First-principles data

crystal	symmetry	system	theory	remark	result	experiment
Ca10Ge16B6O51	Pba2	on the r2SCAN structure	G0W0@HSE06	-	theoretical electronic band gap 6.58 eV	-
CeNiC2	Amm2	-	B3LYP	-	μ_spin(Ce) 0.98 μ_B	ordered moment = 0.25 μB (orthorhombic CeNiC2 type, for Ce, neutron diffraction)
delafossite AgInO2	R-3m	-	LAK	-	cell volume per atom 15.4 Å^3/atom	volume = 14.63 Å³/atom (diffraction)
α-K2Hg3Sn2S8	-	-	HSE06, corrected for spin-orbit coupling	-	formation enthalpy -0.63 eV atom⁻¹	-
paratellurite (TeO2)	-	-	revPBE+D3	of the electrons alone, at long wavelengths	refr. index 2.43; Δn 0.173	refractive index = 2.26 (at 633 nm), size of the birefringence = 0.16 (paratellurite, single crystal, at 589 nm)
AlAs	-	-	PBE0	-	ω_max(Γ) with LO-TO splitting 404 cm⁻¹; ωLO(Γ) 404 cm⁻¹	zone-centre LO phonon = 402 cm⁻¹ (300 K)
chalcopyrite AgFeSe2	I-42d	-	HSE06+D3	-	cell volume per atom 23.4 Å^3/atom	-
Tl2BiP2S7	C2/c	on the r2SCAN+rVV10 structure	G0W0@r2SCAN, plus r2SCAN's shift by spin-orbit coupling	-	theoretical electronic band gap 2.66 eV	-
α-KYbW2O8	-	-	vdW-DF-cx	-	length of lattice vector a 10.603 angstrom; unit-cell parameter b 10.290 angstrom; c 7.472 angstrom; beta 130.52 degrees	-
wurtzite CdSe	P63mc	on the r2SCAN+rVV10 structure	HSE06 with spin-orbit coupling	-	theoretical min. direct gap 1.45 eV	band gap = 1.74 eV (hexagonal)
A15 Nb3Sn	-	-	r2SCAN+rVV10	-	total magnetic moment per atom 0.13 μB/atom	-
B2 YMg	Pm-3m	-	LAK	-	formation enthalpy -0.13 eV atom⁻¹	formation enthalpy = -25.3 kJ/mol (by calorimetry)
pyrite-type MnTe2	-	-	HSE06+D3	D3 may have made this false	length of lattice vector a 6.818 angstrom	a = 6.952 Å (pyrite type)
zircon-type ScPO4	I41/amd	-	MS2	without LO-TO splitting	highest Γ-point phonon frequency 1077 cm⁻¹	-
K3B6O10Br	R3m	-	LAK	-	length of lattice vector a 10.109 angstrom; c 8.840 angstrom	a = 10.125, c = 8.869 Å (296 K, diffraction)
cubic BaF2	-	-	revPBE+D3	-	effective isotropic shear modulus μ 22.9 GPa; polycrystalline elastic modulus E 59.7 GPa; Poisson's ratio (polycrystalline average) 0.306; C11 83.8 GPa; C12 35.1 GPa; C13 35.1 GPa	shear modulus = 25.1 GPa (fluorite), Young's modulus = 65.6 GPa (295 K, Hill average of single-crystal elastic constants), Poisson's ratio = 0.31 (cubic, 293 K, polycrystal average from single-crystal data), C11 = 91.1 GPa (single crystal, 300 K), C12 = 41.8 GPa (single crystal, 298 K)
BeAl2O4	Pnma	-	B3LYP	-	static εr 9.3	static permittivity = 8.93 (chrysoberyl)
TlCr5Se8	C2/m	-	PBEsol	-	formation enthalpy -0.49 eV atom⁻¹	-
cubic Laves phase HoIr2	-	-	r2SCAN+D3	-	formation enthalpy -0.91 eV atom⁻¹	-
Fe2CoGa	F-43m	-	AM05	-	cell volume per atom 11.2 Å^3/atom	Fe2CoGa (Fm-3m): volume = 11.99 Å³/atom (diffraction)
SmPd2Al3	P6/mmm	-	optB86b-vdW	-	formation enthalpy -0.85 eV atom⁻¹	-
K2Te	Fm-3m	-	HSE06, corrected for spin-orbit coupling	-	theoretical electronic band gap 2.70 eV	-
Na2Ti6O13	C2/m	-	HSE06	-	cell volume per atom 12.1 Å^3/atom	volume = 12.20 Å³/atom (diffraction)
rock-salt RbI	Fm-3m	-	revPBE	-	length of lattice vector a 7.712 angstrom	a = 7.33 Å (rock salt, 298 K)
Ti3SiC2 MAX phase	-	-	HSEsol	-	cell volume per atom 11.6 Å^3/atom	volume = 11.96 Å³/atom (diffraction)
orthorhombic CrB	-	-	r2SCAN+D3	-	formation enthalpy -0.45 eV atom⁻¹	formation enthalpy = -75.3 kJ/mol (298.15 K)
hcp Mg	P63/mmc	-	optB86b-vdW	-	bulk modulus B0 36 GPa	bulk modulus = 35.7 GPa
lillianite (Pb3Bi2S6)	-	-	PBEsol	-	length of lattice vector a 4.060 angstrom; unit-cell parameter b 13.353 angstrom; c 20.535 angstrom	a = 4.09, b = 13.58, c = 20.51 Å (diffraction, on the paper's own axes)
alpha-GeSe	-	-	BEEF-vdW, with its ensemble's spread	-	formation enthalpy -0.25 eV atom⁻¹	formation enthalpy = -50.3 kJ/mol (298.15 K, fluorine combustion calorimetry)
ZnIn2Te4	I-4	-	r2SCAN0	-	theoretical min. direct gap 2.63 eV	smallest direct gap = 1.87 eV (reflectivity)
RbClO3	R3m	-	LDA	the highest of several in any direction	ωLO(Γ) 1019 cm⁻¹	-
α-Bi2O2(SeO3)	-	-	PBEsol	-	electronic contribution to the dielectric constant 5.26	-